Relaxed structures from a DFT study of interstitial Cr in InSe (R3m)

They can include metastable forms and reference structures, such as a clean host or a free molecule. Learned potentials proposed many of the starting structures, and made any amorphous part.

A periodic cell (1 Cr, 24 In and 24 Se atoms, charge +1, net moment 5 μB), relaxed in HSE06:
49
Lattice="-8.0384 2.3205 -8.4174 -2.0096 -8.1217 -8.4174 -10.048 1.1602 8.4174" pbc="T T T"
In -10.04 -5.804 -14.076
Se -10.061 -3.475 -12.835
Se -6.031 -5.841 -9.767
Se -8.075 -2.319 -9.758
Se -10.075 -5.824 -9.744
Se -12.13 -2.292 -9.617
In -8.043 -4.66 -8.545
In -10.034 -1.141 -8.453
In -16.07 -4.677 -8.438
In -12.067 -4.683 -8.44
In -14.056 -1.172 -8.139
In -8.057 -4.675 -5.777
In -3.982 -4.666 -5.773
In -6.013 -1.11 -5.794
In -12.041 -4.647 -5.652
In -10.092 -1.134 -5.658
In -16.068 -4.646 -5.648
In -12.043 2.309 -5.631
In -14.063 -1.159 -5.387
Se -4.07 -2.352 -4.479
Se -7.976 -2.347 -4.509
Se -14.05 -5.799 -4.39
Se -10.01 -5.793 -4.416
Se -6.013 -5.72 -4.442
Se -6.021 1.133 -4.417
Se -10.027 1.156 -4.374
Se -16.129 -2.359 -4.326
Se -11.993 -2.362 -4.319
Se -14.058 1.227 -4.315
Cr -6.076 -3.438 -2.854
Se -12.024 -4.662 -1.316
Se -14.057 -1.163 -1.346
Se -10.054 -1.17 -1.295
Se -1.999 -1.153 -1.288
Se -12.062 2.304 -1.291
Se -16.069 2.357 -1.332
Se -7.959 -4.596 -1.184
Se -6.023 -1.256 -1.183
In -14.066 -3.501 -0.128
In -16.084 0.009 -0.145
In -10.071 -3.465 -0.014
In -12.072 -0.02 -0.037
In -8.071 -0.002 -0.025
In -3.989 0.009 -0.011
In -10.045 -3.477 2.772
In -12.021 0.02 2.757
In -8.028 0 2.765
Se -10.037 -1.156 4.028
In -10.031 1.158 8.391

A periodic cell (1 Cr, 24 In and 24 Se atoms, net moment 4 μB), relaxed in HSE06 with forces of up to 0.14 eV/Å left:
49
Lattice="-8.0384 2.3205 -8.4174 -2.0096 -8.1217 -8.4174 -10.048 1.1602 8.4174" pbc="T T T"
In -9.999 -5.743 -16.553
In -10.016 -5.768 -13.801
Se -9.934 -3.398 -12.751
Se -10.027 -5.891 -9.706
Se -6.057 -5.855 -9.676
Se -8.017 -2.372 -9.68
Se -12 -2.329 -9.72
In -12.044 -4.68 -8.538
In -16.032 -4.628 -8.499
In -8.059 -4.7 -8.416
In -4.071 -4.676 -8.425
In -14.031 -1.223 -8.427
In -10.01 -1.223 -8.409
In -12.015 -4.635 -5.771
In -16.135 -4.58 -5.716
In -5.984 -1.174 -5.659
In -7.976 -4.662 -5.625
In -3.939 -4.699 -5.632
In -14.061 -1.225 -5.634
In -10.004 -1.195 -5.624
In -12.037 2.276 -5.591
Se -14.024 -5.857 -4.558
Se -10.062 -5.849 -4.456
Se -5.975 -5.829 -4.369
Se -12.015 -2.382 -4.411
Se -3.981 -2.355 -4.419
Se -7.972 -2.343 -4.384
Se -14.072 1.108 -4.388
Se -15.981 -2.418 -4.304
Se -10.055 1.087 -4.303
Se -5.939 1.116 -4.347
Se -7.867 -4.708 -1.428
Se -12.148 -4.749 -1.294
Se -10.02 -1.391 -1.285
Se -14.07 -1.202 -1.286
Se -12.046 2.212 -1.29
Se -5.994 -1.211 -1.245
Se -16.15 2.366 -1.214
Se -1.938 -1.138 -1.124
In -11.977 -0.145 -0.08
In -8.088 -0.13 -0.054
In -9.949 -3.81 0.029
In -16.067 -0.026 -0.025
In -4.038 -0.019 0.047
In -12.014 -0.108 2.69
In -8.06 -0.12 2.726
In -9.849 -3.317 2.818
Se -10.05 -0.88 4.264
Cr -10.204 1.319 5.601

A periodic cell (1 Cr, 24 In and 24 Se atoms, charge +4, net moment 2 μB), relaxed in HSE06:
49
Lattice="-8.0384 2.3205 -8.4174 -2.0096 -8.1217 -8.4174 -10.048 1.1602 8.4174" pbc="T T T"
In -10.016 -5.79 -14.079
Se -10.035 -3.466 -12.852
Se -6.049 -5.86 -9.777
Se -10.072 -5.805 -9.761
Se -8.077 -2.332 -9.777
Se -12.204 -2.213 -9.615
In -16.034 -4.684 -8.485
In -12.103 -4.691 -8.489
In -8.041 -4.66 -8.544
In -9.989 -1.132 -8.464
In -14.08 -1.121 -8.032
In -8.059 -4.68 -5.76
In -3.971 -4.687 -5.774
In -6.017 -1.097 -5.789
In -16.063 -4.625 -5.669
In -12.057 -4.619 -5.67
In -10.113 -1.139 -5.606
In -12.067 2.225 -5.624
In -14.07 -1.136 -5.269
Se -10.036 -5.797 -4.452
Se -14.059 -5.787 -4.397
Se -6.011 -5.668 -4.36
Se -7.892 -2.392 -4.406
Se -4.151 -2.408 -4.404
Se -6.005 1.144 -4.431
Se -10.016 1.177 -4.365
Se -16.143 -2.367 -4.31
Se -11.99 -2.374 -4.274
Se -14.08 1.273 -4.253
Cr -6.003 -3.48 -2.849
Se -12.012 -4.661 -1.341
Se -6.036 -1.314 -1.259
Se -14.093 -1.191 -1.347
Se -1.978 -1.156 -1.284
Se -10.108 -1.136 -1.319
Se -12.061 2.255 -1.322
Se -16.055 2.362 -1.344
Se -7.859 -4.54 -1.236
In -16.101 0.011 -0.161
In -14.071 -3.529 -0.147
In -10.065 -3.431 -0.074
In -8.115 0.003 -0.075
In -3.969 0 -0.054
In -12.013 -6.947 -0.041
In -12.141 -0.049 -0.031
In -10.019 -3.487 2.74
In -8.025 -0.005 2.748
In -11.995 0.03 2.797
Se -10.023 -1.177 4.015

A periodic cell (1 Cr, 24 In and 24 Se atoms, charge -2, net moment 4 μB), relaxed in HSE06 with forces of up to 0.15 eV/Å left:
49
Lattice="-8.0384 2.3205 -8.4174 -2.0096 -8.1217 -8.4174 -10.048 1.1602 8.4174" pbc="T T T"
In -10.094 -5.861 -14.16
Se -10.033 -3.531 -12.925
Se -11.989 -2.649 -10.301
Se -6.046 -5.713 -9.679
Se -8.162 -2.252 -9.71
Se -10.086 -5.79 -9.649
In -10.478 -1.107 -8.601
In -12.135 -4.542 -8.541
In -8.094 -4.536 -8.459
In -16.084 -4.649 -8.393
In -6.153 -1.185 -8.449
In -13.405 -0.88 -8.087
In -9.824 -1.325 -5.767
In -12.07 2.184 -5.754
In -4.029 -4.684 -5.685
In -8.033 -4.639 -5.682
In -12.088 -4.505 -5.732
In -6.133 -1.208 -5.667
In -16.13 -4.658 -5.614
In -14.214 -1.225 -5.439
Se -6.028 -5.905 -4.504
Se -10.105 -5.768 -4.484
Se -10.062 1.102 -4.489
Se -14.036 -5.775 -4.44
Se -11.999 -2.301 -4.361
Se -4.027 -2.341 -4.439
Se -6.098 1.119 -4.422
Se -14.064 1.227 -4.321
Se -16.266 -2.426 -4.219
Se -7.684 -2.595 -4.089
Cr -5.883 -3.334 -2.331
Se -2.018 -1.053 -1.466
Se -6.083 -0.898 -1.422
Se -12.028 -4.608 -1.285
Se -10.056 -1.166 -1.281
Se -16.073 2.305 -1.268
Se -14.102 -1.14 -1.246
Se -12.118 2.253 -1.249
Se -7.856 -4.618 -1.078
In -4.002 0.022 -0.12
In -14.05 -3.468 -0.037
In -9.955 -3.498 -0.045
In -12.065 -0.04 0.008
In -8.071 0.009 -0.007
In -10.023 -3.504 2.726
In -12.022 0 2.785
In -8.015 -0.007 2.771
Se -10.02 -1.182 4.019
In -10.09 1.148 8.315

A periodic cell (1 Cr, 24 In and 24 Se atoms, charge -1, net moment 5 μB), relaxed in HSE06 with forces of up to 0.12 eV/Å left:
49
Lattice="-8.0384 2.3205 -8.4174 -2.0096 -8.1217 -8.4174 -10.048 1.1602 8.4174" pbc="T T T"
In -10.098 -5.806 -14.051
Se -10.038 -3.453 -12.835
Se -12.121 -2.559 -9.943
Se -10.051 -5.863 -9.719
Se -6.107 -5.696 -9.725
Se -8.315 -2.165 -9.632
In -12.112 -4.748 -8.498
In -8.143 -4.504 -8.498
In -6.209 -1.167 -8.458
In -2.059 -8.1 -8.431
In -16.103 -4.685 -8.377
In -10.526 -0.827 -8.411
In -13.676 -1.169 -8.202
In -11.998 2.197 -5.78
In -3.987 -4.662 -5.744
In -12.015 -4.598 -5.708
In -8.057 -4.623 -5.732
In -6.148 -1.183 -5.68
In -9.698 -1.031 -5.693
In -16.101 -4.675 -5.606
In -13.961 -1.265 -5.469
Se -6.031 -5.84 -4.561
Se -10.031 -5.83 -4.458
Se -4.028 -2.34 -4.473
Se -14.015 -5.768 -4.415
Se -16.114 -2.344 -4.362
Se -11.823 -2.329 -4.421
Se -6.074 1.124 -4.382
Se -14.02 1.154 -4.438
Se -10.078 1.272 -4.287
Se -7.796 -2.547 -4.148
Cr -5.966 -3.696 -2.804
Se -1.973 -0.944 -1.493
Se -12.019 -4.612 -1.291
Se -10.069 -1.169 -1.293
Se -14.149 -1.131 -1.255
Se -12.147 2.25 -1.283
Se -5.989 -1.253 -1.248
Se -16.111 2.337 -1.243
Se -7.909 -4.625 -1.064
In -14.076 -3.481 -0.095
In -3.98 0.059 -0.131
In -10.022 -3.472 -0.013
In -8.028 -0.056 -0.048
In -12.095 -0.04 -0.008
In -8.012 -0.032 2.729
In -10.038 -3.458 2.761
In -12.014 0.022 2.774
Se -10.012 -1.145 4.032

A periodic cell (1 Cr, 24 In and 24 Se atoms, charge +3, net moment 3 μB), relaxed in HSE06 with forces of up to 0.14 eV/Å left:
49
Lattice="-8.0384 2.3205 -8.4174 -2.0096 -8.1217 -8.4174 -10.048 1.1602 8.4174" pbc="T T T"
In -10.017 -5.794 -14.078
Se -10.057 -3.473 -12.842
Se -6.05 -5.85 -9.761
Se -10.085 -5.81 -9.755
Se -8.088 -2.327 -9.762
Se -12.191 -2.236 -9.608
In -12.102 -4.684 -8.475
In -8.056 -4.66 -8.544
In -10.018 -1.135 -8.451
In -16.066 -4.69 -8.441
In -14.113 -1.156 -8.069
In -8.049 -4.676 -5.765
In -3.954 -4.654 -5.787
In -5.983 -1.104 -5.789
In -12.051 -4.631 -5.667
In -16.069 -4.645 -5.643
In -10.086 -1.146 -5.618
In -12.055 2.256 -5.63
In -14.068 -1.155 -5.312
Se -4.024 -2.34 -4.499
Se -14.047 -5.792 -4.399
Se -10.023 -5.789 -4.443
Se -5.99 -5.705 -4.442
Se -7.899 -2.373 -4.445
Se -6.019 1.131 -4.414
Se -10.014 1.168 -4.378
Se -16.144 -2.365 -4.314
Se -11.983 -2.372 -4.293
Se -14.071 1.253 -4.291
Cr -6.009 -3.494 -2.857
Se -12.022 -4.666 -1.325
Se -14.075 -1.169 -1.336
Se -10.068 -1.162 -1.316
Se -2.001 -1.16 -1.283
Se -12.074 2.298 -1.319
Se -16.071 2.358 -1.327
Se -7.968 -4.602 -1.154
Se -6.032 -1.285 -1.199
In -16.101 0.009 -0.151
In -14.069 -3.513 -0.146
In -12.086 -0.02 -0.054
In -8.094 0.002 -0.058
In -12.037 -6.958 -0.038
In -10.086 -3.45 -0.031
In -3.987 0.002 -0.035
In -11.988 0.039 2.747
In -8.026 0.004 2.747
In -10.041 -3.478 2.767
Se -10.026 -1.158 4.01

A periodic cell (1 Cr, 24 In and 24 Se atoms, charge +4, net moment 4 μB), relaxed in HSE06 with forces of up to 0.17 eV/Å left:
49
Lattice="-8.0384 2.3205 -8.4174 -2.0096 -8.1217 -8.4174 -10.048 1.1602 8.4174" pbc="T T T"
In -10.028 -5.803 -14.078
Se -10.051 -3.486 -12.848
Se -6.053 -5.852 -9.759
Se -10.073 -5.807 -9.752
Se -8.087 -2.32 -9.76
Se -12.179 -2.252 -9.604
In -12.093 -4.689 -8.476
In -8.051 -4.653 -8.544
In -10.021 -1.135 -8.453
In -16.065 -4.69 -8.447
In -14.1 -1.152 -8.074
In -8.06 -4.678 -5.753
In -3.954 -4.658 -5.775
In -5.989 -1.101 -5.782
In -12.053 -4.629 -5.658
In -16.065 -4.647 -5.64
In -10.09 -1.144 -5.617
In -12.06 2.257 -5.63
In -14.069 -1.155 -5.31
Se -7.915 -2.369 -4.454
Se -4.024 -2.337 -4.505
Se -14.047 -5.798 -4.398
Se -10.033 -5.796 -4.436
Se -5.996 -5.702 -4.433
Se -6.024 1.139 -4.422
Se -10.025 1.167 -4.376
Se -16.149 -2.364 -4.324
Se -11.986 -2.368 -4.29
Se -14.07 1.248 -4.291
Cr -6.007 -3.491 -2.857
Se -12.026 -4.656 -1.321
Se -14.063 -1.167 -1.324
Se -10.071 -1.16 -1.317
Se -1.995 -1.163 -1.29
Se -12.071 2.306 -1.32
Se -16.069 2.35 -1.323
Se -6.032 -1.279 -1.209
Se -7.966 -4.606 -1.147
In -16.097 0.002 -0.154
In -12.04 -6.957 -0.055
In -14.077 -3.512 -0.146
In -12.078 -0.007 -0.054
In -8.095 0.002 -0.068
In -10.082 -3.448 -0.041
In -3.982 -0.003 -0.044
In -10.046 -3.473 2.769
In -11.986 0.036 2.755
In -8.022 0.004 2.75
Se -10.021 -1.157 4.01

A periodic cell (1 Cr, 24 In and 24 Se atoms, charge +2, net moment 4 μB), relaxed in DD-RSH-CAM:
49
Lattice="-8.0384 2.3205 -8.4174 -2.0096 -8.1217 -8.4174 -10.048 1.1602 8.4174" pbc="T T T"
In -10.018 -5.811 -14.067
Se -10.046 -3.481 -12.828
Se -6.039 -5.851 -9.791
Se -10.092 -5.792 -9.765
Se -8.083 -2.318 -9.787
Se -12.198 -2.218 -9.608
In -8.043 -4.655 -8.568
In -16.06 -4.68 -8.466
In -12.105 -4.673 -8.474
In -10.007 -1.129 -8.463
In -14.093 -1.109 -8.057
In -8.052 -4.714 -5.785
In -3.959 -4.704 -5.794
In -5.996 -1.103 -5.802
In -16.064 -4.633 -5.651
In -12.043 -4.626 -5.659
In -10.1 -1.153 -5.623
In -12.049 2.228 -5.624
In -14.074 -1.149 -5.295
Se -5.998 -5.786 -4.476
Se -7.904 -2.399 -4.467
Se -4.081 -2.392 -4.474
Se -14.047 -5.795 -4.393
Se -10.021 -5.781 -4.414
Se -10.005 1.139 -4.357
Se -6 1.125 -4.407
Se -16.143 -2.37 -4.291
Se -11.986 -2.371 -4.277
Se -14.073 1.249 -4.265
Cr -6.034 -3.459 -2.858
Se -14.076 -1.174 -1.374
Se -16.068 2.366 -1.355
Se -12.013 -4.663 -1.347
Se -1.99 -1.15 -1.29
Se -10.08 -1.144 -1.307
Se -12.07 2.287 -1.325
Se -7.916 -4.56 -1.196
Se -6.041 -1.22 -1.153
In -14.066 -3.513 -0.163
In -16.093 0.013 -0.172
In -12.025 -6.949 -0.033
In -10.082 -3.44 -0.042
In -12.117 -0.03 -0.047
In -8.116 0.039 -0.027
In -3.969 0.022 -0.02
In -10.032 -3.486 2.771
In -11.999 0.024 2.773
In -8.033 0.006 2.782
Se -10.036 -1.168 4.04

A periodic cell (1 Cr, 24 In and 24 Se atoms, charge +1, net moment 5 μB), relaxed in DD-RSH-CAM with forces of up to 0.10 eV/Å left:
49
Lattice="-8.0384 2.3205 -8.4174 -2.0096 -8.1217 -8.4174 -10.048 1.1602 8.4174" pbc="T T T"
In -10.038 -5.804 -14.067
Se -10.062 -3.475 -12.824
Se -10.075 -5.823 -9.755
Se -6.031 -5.839 -9.778
Se -8.074 -2.319 -9.769
Se -12.123 -2.296 -9.613
In -8.043 -4.659 -8.555
In -10.03 -1.14 -8.461
In -16.071 -4.68 -8.444
In -12.066 -4.687 -8.445
In -14.056 -1.174 -8.143
In -8.059 -4.674 -5.771
In -3.98 -4.665 -5.766
In -6.013 -1.11 -5.787
In -10.099 -1.129 -5.652
In -16.068 -4.647 -5.637
In -12.04 -4.647 -5.641
In -12.046 2.296 -5.626
In -14.063 -1.159 -5.375
Se -6.013 -5.738 -4.451
Se -7.989 -2.34 -4.514
Se -4.055 -2.344 -4.484
Se -14.049 -5.799 -4.379
Se -10.009 -5.792 -4.405
Se -6.021 1.132 -4.406
Se -10.028 1.16 -4.364
Se -16.13 -2.359 -4.315
Se -11.993 -2.362 -4.307
Se -14.06 1.226 -4.301
Cr -6.074 -3.439 -2.861
Se -14.059 -1.164 -1.357
Se -12.025 -4.663 -1.326
Se -10.054 -1.169 -1.304
Se -2 -1.152 -1.298
Se -12.062 2.304 -1.301
Se -16.07 2.356 -1.342
Se -7.965 -4.6 -1.181
Se -6.022 -1.248 -1.177
In -16.085 0.009 -0.155
In -14.066 -3.501 -0.137
In -10.075 -3.464 -0.021
In -12.073 -0.02 -0.049
In -8.074 0.002 -0.03
In -3.985 0.013 -0.02
In -10.045 -3.477 2.782
In -12.011 0.024 2.761
In -8.028 0.001 2.777
Se -10.035 -1.156 4.04
In -10.032 1.158 8.383

A periodic cell (1 Cr, 24 In and 24 Se atoms, net moment 4 μB), relaxed in DD-RSH-CAM with forces of up to 0.13 eV/Å left:
49
Lattice="-8.0384 2.3205 -8.4174 -2.0096 -8.1217 -8.4174 -10.048 1.1602 8.4174" pbc="T T T"
In -9.946 -5.654 -16.486
In -10.032 -5.723 -13.726
Se -9.879 -3.322 -12.76
Se -10.023 -5.929 -9.734
Se -6.07 -5.878 -9.688
Se -8.007 -2.37 -9.692
Se -11.978 -2.313 -9.728
In -12.025 -4.685 -8.592
In -15.983 -4.646 -8.536
In -8.07 -4.712 -8.449
In -4.109 -4.679 -8.428
In -14.031 -1.242 -8.433
In -9.991 -1.244 -8.388
In -11.988 -4.611 -5.817
In -16.206 -4.503 -5.755
In -3.913 -4.674 -5.617
In -7.956 -4.642 -5.639
In -14.057 -1.219 -5.614
In -10.005 -1.197 -5.589
In -5.998 -1.155 -5.64
In -12.063 2.269 -5.55
Se -14.052 -5.815 -4.657
Se -10.039 -5.834 -4.497
Se -5.961 -5.817 -4.375
Se -12.014 -2.401 -4.397
Se -7.972 -2.343 -4.361
Se -3.981 -2.32 -4.418
Se -14.115 1.115 -4.361
Se -15.947 -2.43 -4.255
Se -10.068 1.085 -4.27
Se -5.931 1.136 -4.338
Se -7.802 -4.75 -1.494
Se -12.215 -4.745 -1.346
Se -14.097 -1.211 -1.294
Se -12.015 2.162 -1.312
Se -10.017 -1.522 -1.249
Se -5.984 -1.229 -1.246
Se -16.156 2.39 -1.174
Se -1.927 -1.134 -1.018
In -11.96 -0.21 -0.113
In -8.107 -0.186 -0.066
In -9.906 -4.025 0.049
In -16.076 -0.018 -0.02
In -4.061 -0.021 0.075
In -8.11 -0.157 2.73
In -12.024 -0.1 2.664
In -9.732 -3.247 2.794
Se -10.113 -0.782 4.326
Cr -10.339 1.379 5.542

A periodic cell (1 Cr, 24 In and 24 Se atoms, charge -1, net moment 5 μB), relaxed in DD-RSH-CAM with forces of up to 0.11 eV/Å left:
49
Lattice="-8.0384 2.3205 -8.4174 -2.0096 -8.1217 -8.4174 -10.048 1.1602 8.4174" pbc="T T T"
In -10.095 -5.809 -14.041
Se -10.041 -3.454 -12.824
Se -12.115 -2.562 -9.928
Se -10.052 -5.868 -9.732
Se -6.107 -5.703 -9.733
Se -8.316 -2.166 -9.642
In -12.104 -4.752 -8.501
In -8.145 -4.508 -8.512
In -6.21 -1.163 -8.47
In -2.056 -8.102 -8.439
In -16.101 -4.686 -8.378
In -10.52 -0.835 -8.415
In -13.667 -1.158 -8.194
In -11.997 2.181 -5.777
In -3.984 -4.665 -5.743
In -12.01 -4.597 -5.694
In -8.063 -4.623 -5.73
In -6.155 -1.18 -5.679
In -9.702 -1.022 -5.694
In -16.104 -4.672 -5.591
In -13.966 -1.27 -5.453
Se -6.032 -5.853 -4.578
Se -4.021 -2.331 -4.489
Se -14.014 -5.767 -4.407
Se -10.027 -5.832 -4.444
Se -11.812 -2.322 -4.417
Se -6.074 1.119 -4.371
Se -14.019 1.153 -4.427
Se -16.122 -2.344 -4.341
Se -10.075 1.266 -4.278
Se -7.832 -2.53 -4.163
Cr -5.965 -3.686 -2.82
Se -1.973 -0.957 -1.495
Se -12.014 -4.614 -1.302
Se -10.069 -1.169 -1.298
Se -14.149 -1.132 -1.266
Se -16.107 2.342 -1.253
Se -12.145 2.259 -1.292
Se -5.998 -1.242 -1.243
Se -7.905 -4.623 -1.048
In -14.074 -3.484 -0.11
In -8.035 -0.052 -0.05
In -3.98 0.051 -0.137
In -10.024 -3.472 -0.016
In -12.096 -0.034 -0.023
In -8.012 -0.033 2.743
In -10.04 -3.459 2.774
In -12.006 0.028 2.775
Se -10.014 -1.144 4.042

A periodic cell (1 Cr, 24 In and 24 Se atoms, charge +4, net moment 2 μB), relaxed in DD-RSH-CAM:
49
Lattice="-8.0384 2.3205 -8.4174 -2.0096 -8.1217 -8.4174 -10.048 1.1602 8.4174" pbc="T T T"
In -10.017 -5.791 -14.069
Se -10.036 -3.467 -12.84
Se -6.048 -5.862 -9.79
Se -10.072 -5.805 -9.772
Se -8.079 -2.332 -9.79
Se -12.207 -2.211 -9.616
In -8.04 -4.66 -8.558
In -16.034 -4.685 -8.493
In -12.103 -4.694 -8.496
In -9.987 -1.129 -8.473
In -14.081 -1.12 -8.023
In -8.064 -4.683 -5.758
In -3.966 -4.689 -5.771
In -6.015 -1.094 -5.786
In -16.062 -4.626 -5.658
In -12.056 -4.62 -5.658
In -10.117 -1.136 -5.598
In -12.067 2.223 -5.616
In -14.07 -1.137 -5.247
Se -14.058 -5.787 -4.385
Se -10.036 -5.797 -4.437
Se -6.011 -5.671 -4.364
Se -7.894 -2.392 -4.405
Se -4.146 -2.407 -4.403
Se -6.005 1.143 -4.419
Se -10.017 1.176 -4.353
Se -16.146 -2.369 -4.297
Se -11.987 -2.376 -4.26
Se -14.08 1.276 -4.241
Cr -6.003 -3.481 -2.853
Se -12.011 -4.662 -1.352
Se -14.092 -1.189 -1.36
Se -16.055 2.364 -1.356
Se -6.036 -1.316 -1.259
Se -1.978 -1.155 -1.299
Se -10.105 -1.136 -1.332
Se -12.061 2.256 -1.334
Se -7.858 -4.539 -1.237
In -14.071 -3.528 -0.161
In -16.102 0.011 -0.175
In -12.014 -6.948 -0.051
In -10.067 -3.429 -0.081
In -8.116 0.004 -0.082
In -3.968 -0.001 -0.063
In -12.138 -0.049 -0.042
In -10.02 -3.486 2.751
In -11.991 0.032 2.803
In -8.026 -0.003 2.758
Se -10.023 -1.176 4.028

A periodic cell (1 Cr, 24 In and 24 Se atoms, charge -2, net moment 4 μB), relaxed in DD-RSH-CAM:
49
Lattice="-8.0384 2.3205 -8.4174 -2.0096 -8.1217 -8.4174 -10.048 1.1602 8.4174" pbc="T T T"
In -10.093 -5.865 -14.15
Se -10.038 -3.533 -12.915
Se -11.953 -2.657 -10.291
Se -10.095 -5.805 -9.651
Se -6.051 -5.717 -9.684
Se -8.164 -2.252 -9.72
In -10.47 -1.091 -8.614
In -12.131 -4.544 -8.545
In -8.103 -4.538 -8.475
In -6.158 -1.178 -8.468
In -16.095 -4.651 -8.392
In -13.409 -0.892 -8.073
In -9.823 -1.297 -5.774
In -4.021 -4.693 -5.691
In -8.033 -4.637 -5.686
In -12.081 -4.504 -5.723
In -6.136 -1.218 -5.677
In -12.052 2.172 -5.74
In -16.132 -4.664 -5.601
In -14.241 -1.219 -5.413
Se -6.03 -5.902 -4.513
Se -10.097 -5.76 -4.472
Se -4 -2.335 -4.484
Se -10.05 1.101 -4.457
Se -14.032 -5.775 -4.435
Se -11.994 -2.288 -4.373
Se -6.101 1.099 -4.421
Se -14.054 1.238 -4.302
Se -16.276 -2.442 -4.19
Se -7.713 -2.582 -4.113
Cr -5.887 -3.343 -2.352
Se -2.021 -1.041 -1.48
Se -6.082 -0.9 -1.392
Se -12.022 -4.614 -1.295
Se -10.044 -1.166 -1.285
Se -14.099 -1.142 -1.251
Se -16.072 2.312 -1.285
Se -12.122 2.27 -1.257
Se -7.901 -4.631 -1.065
In -14.048 -3.477 -0.054
In -3.998 0.024 -0.116
In -9.972 -3.493 -0.036
In -12.06 -0.033 -0.017
In -8.068 0.008 0.007
In -10.02 -3.509 2.746
In -12.003 0.014 2.771
In -8.012 -0.007 2.795
Se -10.031 -1.179 4.027
In -10.089 1.143 8.308

A periodic cell (1 Cr, 24 In and 24 Se atoms, charge +3, net moment 3 μB), relaxed in DD-RSH-CAM:
49
Lattice="-8.0384 2.3205 -8.4174 -2.0096 -8.1217 -8.4174 -10.048 1.1602 8.4174" pbc="T T T"
In -10.019 -5.796 -14.067
Se -10.058 -3.475 -12.828
Se -6.053 -5.854 -9.774
Se -10.088 -5.811 -9.767
Se -8.091 -2.323 -9.774
Se -12.188 -2.239 -9.596
In -8.057 -4.659 -8.562
In -12.098 -4.687 -8.477
In -10.017 -1.131 -8.457
In -16.065 -4.697 -8.447
In -14.108 -1.153 -8.052
In -8.06 -4.681 -5.77
In -3.948 -4.663 -5.791
In -5.989 -1.095 -5.794
In -12.051 -4.63 -5.654
In -16.067 -4.649 -5.631
In -10.085 -1.144 -5.613
In -12.051 2.252 -5.626
In -14.07 -1.157 -5.282
Se -5.994 -5.717 -4.459
Se -7.906 -2.373 -4.458
Se -4.027 -2.341 -4.51
Se -14.046 -5.797 -4.386
Se -10.023 -5.787 -4.427
Se -6.02 1.129 -4.403
Se -10.015 1.165 -4.366
Se -16.152 -2.37 -4.301
Se -11.976 -2.371 -4.281
Se -14.067 1.256 -4.28
Cr -6.008 -3.491 -2.86
Se -12.017 -4.666 -1.338
Se -14.071 -1.169 -1.348
Se -10.066 -1.161 -1.329
Se -1.999 -1.161 -1.298
Se -12.071 2.303 -1.33
Se -16.072 2.363 -1.34
Se -6.036 -1.278 -1.184
Se -7.964 -4.6 -1.144
In -14.069 -3.516 -0.165
In -16.101 0.011 -0.169
In -12.083 -0.017 -0.068
In -8.101 0.008 -0.06
In -12.04 -6.958 -0.047
In -10.091 -3.444 -0.036
In -3.98 0.002 -0.042
In -10.045 -3.476 2.779
In -11.98 0.041 2.751
In -8.026 0.005 2.763
Se -10.027 -1.156 4.025

A periodic cell (1 Cr, 24 In and 24 Se atoms, charge +4, net moment 4 μB), relaxed in DD-RSH-CAM with forces of up to 0.10 eV/Å left:
49
Lattice="-8.0384 2.3205 -8.4174 -2.0096 -8.1217 -8.4174 -10.048 1.1602 8.4174" pbc="T T T"
In -10.028 -5.806 -14.067
Se -10.05 -3.489 -12.835
Se -6.055 -5.854 -9.773
Se -10.079 -5.805 -9.763
Se -8.089 -2.318 -9.773
Se -12.183 -2.246 -9.598
In -8.053 -4.652 -8.561
In -16.062 -4.695 -8.456
In -12.095 -4.686 -8.482
In -10.02 -1.129 -8.462
In -14.098 -1.141 -8.059
In -8.067 -4.689 -5.757
In -3.948 -4.672 -5.78
In -5.993 -1.096 -5.785
In -16.064 -4.65 -5.63
In -12.055 -4.626 -5.647
In -10.087 -1.146 -5.611
In -12.054 2.255 -5.623
In -14.071 -1.158 -5.281
Se -5.997 -5.724 -4.455
Se -7.912 -2.377 -4.46
Se -4.03 -2.346 -4.512
Se -14.047 -5.801 -4.385
Se -10.037 -5.793 -4.421
Se -6.022 1.136 -4.41
Se -10.022 1.16 -4.364
Se -16.157 -2.37 -4.31
Se -11.979 -2.367 -4.276
Se -14.067 1.251 -4.279
Cr -6.006 -3.488 -2.858
Se -12.02 -4.656 -1.336
Se -14.061 -1.168 -1.339
Se -10.069 -1.156 -1.329
Se -1.995 -1.161 -1.306
Se -12.068 2.308 -1.334
Se -16.068 2.355 -1.337
Se -6.037 -1.262 -1.189
Se -7.96 -4.601 -1.139
In -14.076 -3.515 -0.166
In -16.097 0.004 -0.172
In -12.041 -6.957 -0.064
In -12.078 -0.006 -0.067
In -8.101 0.012 -0.067
In -10.085 -3.44 -0.047
In -3.977 -0.002 -0.047
In -10.047 -3.471 2.78
In -11.981 0.036 2.762
In -8.025 0.005 2.768
Se -10.024 -1.157 4.029

A periodic cell (24 In and 24 Se atoms), relaxed in DD-RSH-CAM with forces of up to 0.11 eV/Å left:
48
Lattice="-8.0384 2.3205 -8.4174 -2.0096 -8.1217 -8.4174 -10.048 1.1602 8.4174" pbc="T T T"
In -10.038 -5.806 -14.052
Se -10.031 -3.484 -12.799
Se -10.041 -5.822 -9.71
Se -6.02 -5.826 -9.691
Se -12.052 -2.34 -9.703
Se -8.039 -2.341 -9.696
In -16.073 -4.664 -8.46
In -12.058 -4.668 -8.464
In -8.033 -4.664 -8.447
In -14.065 -1.186 -8.446
In -10.047 -1.177 -8.44
In -16.072 -4.648 -5.666
In -12.041 -4.649 -5.662
In -8.029 -4.643 -5.648
In -4.011 -4.646 -5.636
In -14.06 -1.17 -5.647
In -10.036 -1.166 -5.641
In -6.014 -1.163 -5.648
Se -14.048 -5.806 -4.402
Se -10.036 -5.81 -4.397
Se -6.021 -5.799 -4.38
Se -16.06 -2.338 -4.394
Se -12.046 -2.335 -4.397
Se -8.02 -2.326 -4.39
Se -4.001 -2.325 -4.391
Se -14.056 1.149 -4.392
Se -10.034 1.151 -4.381
Se -6.011 1.155 -4.391
Se -12.06 -4.667 -1.276
Se -8.04 -4.657 -1.285
Se -14.068 -1.181 -1.287
Se -10.04 -1.191 -1.29
Se -6.019 -1.183 -1.283
Se -2.004 -1.173 -1.275
Se -16.078 2.3 -1.283
Se -12.058 2.293 -1.298
In -14.064 -3.499 -0.018
In -10.048 -3.51 -0.018
In -16.075 -0.021 -0.029
In -12.053 -0.029 -0.043
In -8.031 -0.023 -0.04
In -4.018 -0.022 -0.012
In -18.082 3.459 -0.013
In -10.031 -3.49 2.772
In -12.046 -0.008 2.76
In -8.026 -0.008 2.762
In -4.007 0.001 2.787
Se -10.034 -1.166 4.014
